Computed values

## ordered WSe1.25Te0.75 (P3m1), biaxial ε∥ = -1.5%, (0001) plane
PBE+D3(BJ) results
atomic volume: 20.9 Å3/atom

## luberoite (Pt5Se4), biaxial ε∥ = -4.5%, (001) plane
DFT-r2SCAN results
a: 6.317 Å
b-axis length: 4.448 Å
c lattice constant: 11.69 Å
crystallographic density Dx: 13.28 g/cm³
mean nearest-neighbor separation: 2.402 Å
d_min(Pt–first shell): 2.386 Å
observed: Pt5Se4 (P21/c): a = 6.584, b = 4.602, c = 11.1 Å (single crystal, X-ray diffraction, on the paper's own axes); unstrained Pt5Se4 (P21/c): density = 12.98 g/cm³ (X-ray density, X-ray diffraction)

## CdHgSSe (R3m)
DFT (LDA) results
remark: without LO-TO splitting
highest Γ-point phonon frequency: 260 1/cm

## Ga4PAs2Sb (P3m1)
DFT-PBEsol results
compression modulus: 66 GPa

## Ti3ZrSi2Ge2 (Pm)
DFT-r2SCAN results
d_min(Ge–first shell): 2.465 Å
maximum distance from Ge to its first-shell neighbors: 2.875 Å

## NbTaO5 (Pm), biaxial ε∥ = +1.5%, (001) plane
DFT-PBEsol results
a: 3.898 Å
b-axis length: 3.914 Å
c lattice constant: 6.737 Å
crystallographic density Dx: 5.972 g/cm³
mean nearest-neighbor separation: 1.942 Å
d_min(Nb–first shell): 1.870 Å

## CrTiNbN3 (P-3m1)
LAK results
remark: doubtful: it includes the strain energy of another functional's geometry
formation enthalpy: -1.14 eV/atom

## FePI (Pmn2_1)
DFT-PBEsol results
compression modulus: 103 GPa